At the revTPSS level, Al_Sn in SnSe2O6 (Pa-3, #205) (1 out of 4) shows a total magnetic moment per cell of 1 μB and a largest local spin magnetic moment μ_spin of 0.088 μB.
According to PBEsol, PbSb2O6-type SrSb2O6 (P-31m) has a volume per atom of 14.6 Å³/atom. Measurements on SrSb2O6 (P-31m) find a volume of 14.35 Å³/atom (294 K, diffraction).